Crystal & Symmetry & Method & Result & observed \\
\hline
N$_4$YZr$_3$ & Pm$\bar{3}$m & DFT (r2SCAN) & incompressibility 238 GPa & - \\
HSiTa$_2$ & I4/mcm & DFT (r2SCAN) & principal component of the electric field gradient at the tantalum site -9.94 ×10²¹ V/m²; EFG asymmetry parameter η at the Ta site 0.99; size of the Ta NMR quadrupolar coupling C$_Q$ 762 MHz; Ta NQR frequency ν$_{NQR}$ (highest line) 146 MHz; principal component of the electric field gradient at the silicon site 3.83 ×10²¹ V/m²; EFG asymmetry parameter η at the Si site 0.00 & - \\
La2ZnGe3 & Pmm2 & DFT (r2SCAN) & germanium 4s occupation number per atom 1.3; centroid of the occupied Ge 4s PDOS (E$_F$ = 0) -9.06 eV; germanium 4p occupation number per atom 2.9; centroid of the occupied Ge 4p PDOS (E$_F$ = 0) -3.19 eV & - \\
C$_3$Ta$_4$ & R3m & DFT (r2SCAN) & E$_{form}$ -0.66 eV per atom & - \\
Rb3TlRu2O8 & P-3m1 & DFT (r2SCAN) & mean local plus induced spin moment per Ru atom 2 μ_B & - \\
TaFe4Ni15 & P4/mmm & DFT (r2SCAN) & ⟨V$_{Bader}$⟩(Ta) 12.1 Å^3; ⟨V$_{Bader}$⟩(Fe) 10.2 Å^3; ⟨V$_{Bader}$⟩(Ni) 11.3 Å^3 & - \\
Cl$_2$Fe$_2$O$_3$Te & P2$_1$/m & r2SCAN+U+rVV10 & valence-band density-of-states effective mass 11 m_0; effective valence band density of states (300 K) 9.2e+20 cm⁻³; spacing between the uppermost valence band and the next one of like spin 0.00 eV & - \\
NiPt$_5$Sc$_4$ & C2/m & DFT (r2SCAN) & electronic density of states at the Fermi level N(E$_F$) 0.57 per eV per atom & - \\
GdKO$_6$RaW & F$\bar{4}$3m & DFT (r2SCAN) & ⟨V$_{Bader}$⟩(K) 17.8 Å^3; ⟨V$_{Bader}$⟩(Ra) 25.3 Å^3; ⟨V$_{Bader}$⟩(Gd) 14.2 Å^3; ⟨V$_{Bader}$⟩(W) 8.6 Å^3; ⟨V$_{Bader}$⟩(O) 14.1 Å^3 & - \\
antimony selenide & C2/m & r2SCAN+rVV10 shifted to the HSE06 gap & n(0) 4.26; high-frequency dielectric constant ε$_∞$ 18.1; real part of the complex refractive index at 589 nm 5.17; long-wavelength birefringence 0.385; refractive-index anisotropy at 589 nm 1.695; photon energy hν at the 1 per micron onset of direct absorption 1.03 eV & Sb2Se3 (Sb2S3 type, Pnma): electronic permittivity 14.5 (single crystal, in the basal plane, 90 K, infrared reflectivity); Sb2Se3 (amorphous): refractive index 4.013 (at 633 nm, ellipsometry) \\
F$_9$HgK$_3$Zn$_2$ & P$\bar{3}$m1 & DFT (r2SCAN) & hole effective mass in the ab plane 1.2 m_0; c-axis hole effective mass 1.1 m_0 & - \\
Ba3YTe4 & P2/c & r2SCAN+rVV10 & N_5d(E$_F$) of Ba in states/(eV·Ba atom) 0.48; N_4d(E$_F$) of Y in states/(eV·Y atom) 0.94; N_5s(E$_F$) of Te in states/(eV·Te atom) 0.002; N_5p(E$_F$) of Te in states/(eV·Te atom) 0.045 & - \\
N$_2$ScTi & P4/mmm & DFT (r2SCAN) & elastic shear modulus 193 GPa; elastic modulus 461 GPa; Poisson's ratio 0.19; theoretical density 4.85 g/cm³; bulk modulus (K) 251 GPa; A^U 0.00 & - \\
KNaO$_7$S$_2$ & P$\bar{1}$ & DFT (r2SCAN) & electron density-of-states effective mass 0.59 m_0; effective density of states in the conduction band at 300 K 1.1e+19 cm⁻³; ΔE to next CB 1.14 eV; hole effective mass 20 m_0; valence-band density-of-states effective mass 14 m_0; effective valence band density of states (300 K) 1.3e+21 cm⁻³ & - \\
PuSe$_4$Tl & P4/nbm & r2SCAN+rVV10 & spacing between the uppermost valence band and the next one of like spin 0.10 eV & - \\
As$_4$Bi$_6$O$_{20}$Zn & P1 & DFT (r2SCAN) & C11 119 GPa; C12 20.0 GPa; C13 41.6 GPa; C22 121 GPa; C23 49.6 GPa; C33 85.0 GPa & - \\
Sr3SiO & Pnma & hybrid DFT (HSE06) & theoretical direct band gap 0.70 eV; theoretical fundamental gap including spin–orbit effects 0.70 eV & band gap 0.84 eV (powder, diffuse reflectance) \\
Ba$_6$Cr$_2$Na$_2$O$_{17}$Ru$_2$ & P6$_3$/mmc & DFT (r2SCAN) & barium 5p occupation number per atom 5.9; DOS-weighted average of E − E$_{VBM}$ over occupied Ba 5p states -12.54 eV; chromium 3d occupation number per atom 3.9; DOS-weighted average of E − E$_{VBM}$ over occupied Cr 3d states -5.22 eV; ruthenium 4d occupation number per atom 5.5; DOS-weighted average of E − E$_{VBM}$ over occupied Ru 4d states -5.07 eV & - \\
GaI$_6$Tl$_5$ & C2/m & r2SCAN+rVV10 & ⟨V$_{Bader}$⟩(Tl) 33.5 Å^3; ⟨V$_{Bader}$⟩(Ga) 25.6 Å^3; ⟨V$_{Bader}$⟩(I) 49.2 Å^3 & - \\
Ag$_2$La$_3$Si$_4$Zn$_2$ & Immm & DFT (r2SCAN) & d$_{NN}$(Si–Si) 2.38 angstrom; distance between the nearest silver and silicon atoms 2.50 angstrom; distance between the nearest zinc and silicon atoms 2.55 angstrom; distance between the nearest lanthanum and silver atoms 3.24 angstrom; distance between the nearest lanthanum and silicon atoms 3.26 angstrom & - \\
Al$_5$AuBaPt & Imm2 & DFT (r2SCAN) & C44 48.6 GPa; C55 53.1 GPa; C66 68.5 GPa & - \\
Br$_5$LiSrTl$_2$ & Cmc2$_1$ & r2SCAN+rVV10 shifted to the HSE06 gap & n(0) 1.99; high-frequency dielectric constant ε$_∞$ 3.96; real part of the complex refractive index at 589 nm 2.06; long-wavelength birefringence 0.056; refractive-index anisotropy at 589 nm 0.065; Abbe no. 20 & - \\
Ga$_4$PdSr & Pmma & DFT (r2SCAN) & real part of the dielectric constant at a wavelength of 633 nm -6.7; optical dielectric constant (imaginary part, 633 nm) 28 & - \\
Ca4PdAl3 & Pmm2 & DFT (r2SCAN) & mean atoms-in-molecules (AIM) charge on Ca 1.32 e; mean atoms-in-molecules (AIM) charge on Pd -2.32 e; mean atoms-in-molecules (AIM) charge on Al -0.99 e & - \\
O$_6$PtY$_2$Zn & P2$_1$/c & DFT (r2SCAN) & E$_{form}$ -2.49 eV per atom & - \\
Rh2TiAl & I4/mmm & DFT (r2SCAN) & ε$_2$ at 3 eV excluding the intraband (Drude) term 21; ε$_2$ at 5 eV excluding the intraband (Drude) term 11 & - \\
CeHPo & P$\bar{6}$m2 & DFT (r2SCAN) & ⟨V$_{Bader}$⟩(Ce) 21.4 Å^3; ⟨V$_{Bader}$⟩(H) 9.5 Å^3; ⟨V$_{Bader}$⟩(Po) 39.5 Å^3 & - \\
Cl$_9$Fe$_2$K$_3$Tl & Cm & r2SCAN+U+rVV10 shifted to the HSE06 gap & n(0) 1.93; high-frequency dielectric constant ε$_∞$ 3.71; real part of the complex refractive index at 589 nm 2.44; long-wavelength birefringence 0.071; refractive-index anisotropy at 589 nm 0.289; photon energy hν at the 1 per micron onset of direct absorption 1.96 eV & - \\
gadolinium(III) telluride & Pnma & r2SCAN+rVV10 shifted to the HSE06 gap & theoretical E$_{onset}$ − E$_g$ 0.62 eV; photon energy hν at the 10 per micron onset of direct absorption 1.80 eV; absorption coefficient at 589 nm from direct transitions 17 per μm; ideal solar cell efficiency η (thickness L = 0.5 μm, direct absorption) 9.1 % & - \\
Co$_2$GaY & R$\bar{3}$m & DFT (r2SCAN) & CIELAB lightness 79; CIELAB a* 1; b* coordinate in CIELAB colour space 8; metric chroma C*$_{ab}$ 8 & - \\
Mo5Fe & Cmmm & DFT (r2SCAN) & ⟨V$_{Bader}$⟩(Mo) 15.6 Å^3; ⟨V$_{Bader}$⟩(Fe) 12.6 Å^3 & - \\
CF$_2$MnO$_3$Ra & P6$_3$/m & r2SCAN+U & fluorine 2p occupation number per atom 5.8; DOS-weighted average of E − E$_{VBM}$ over occupied F 2p states -3.82 eV & - \\